Simulation summary

| crystal | space group | system | method | remark | result | observed |
|---|---|---|---|---|---|---|
| MnNi4 | I4/m | interstitial Si | DFT-r2SCAN | with the framework broken | binding energy (BE) of one additional Si atom -1.50 eV | - |
| Mg7CoV8O16 | P-1 | - | DFT-HSE06 | - | volume per atom 10 Å3/atom | - |
| Magnéli phase V6O11 | - | - | DFT-r2SCAN | - | volume per atom 10 Å3/atom | volume 10.00 Å³/atom (diffraction) |
| FeTa2S6(11-2) slab | Cm, No. 8 | spin polarisation off | r2SCAN+rVV10 | may be polar | surface energy per unit area 0.9 J m-2 | - |
| Mg3Al2N4 | C2/c | - | DD-r2SCANH | - | DD-r2SCANH minimum direct gap minus fundamental gap 0.00 eV | - |
| La3IrCl3 | I4_132, No. 214 | - | r2SCAN+rVV10 | - | volume per atom 30 Å3/atom | - |
| In2Se2S | I4_1md, No. 109 | - | DFT-r2SCAN | - | net magnetic moment μ 0.0 μB/atom | - |
| (NH4)2TeBr6 | Fm-3m | - | HSE06+D3 | - | calculated direct band gap 2.71 eV; calculated electronic band gap Eg with SOC included 2.25 eV; D_calc 3.61 g/cm³; signed distance to the hull of all other phases (positive above) -6 meV atom⁻¹ | - |